Hg3Zn3SeTe5 [P3m1, No. 156] (P = 1.5 GPa) was studied in Stillinger-Weber (force field), where its volume equals 29.0 Å³/atom.

Within PBEsol, YScCu2O2S2 [P4mm, No. 99] is found to have a volume of 13.9 Å³/atom.

Within r2SCAN, Cs2ZrBr5I [I4mm, No. 107] (ε_biax = -0.8% in the (100) plane) is found to have a volume of 38.3 Å³/atom.

lithium cyanamide [I4/mmm, No. 139] was studied in PET-OMat-S (machine-learned potential), where its volume equals 11.9 Å³/atom. Measurements on Li2CN2 (I4/mmm) find a volume of 11.78 Å³/atom (diffraction).

Within AM05, Mg2HgZn2Te5 [R3m, No. 160] is found to have a volume of 31.4 Å³/atom.

SrMgSSe [R3m, No. 160] was studied in LC-ωPBE, where its volume equals 23.3 Å³/atom.

molybdenum phosphide [P-6m2, No. 187] (ε_biax = +1% in the (0001) plane) was studied in PET-OMAD-S (machine-learned potential), where its volume equals 14.2 Å³/atom. When unstrained MoP (P-6m2) is measured, the volume is 14.35 Å³/atom (diffraction).

HfNi2Si2 [I4/mmm, No. 139] was studied in TM, where its volume equals 13.2 Å³/atom.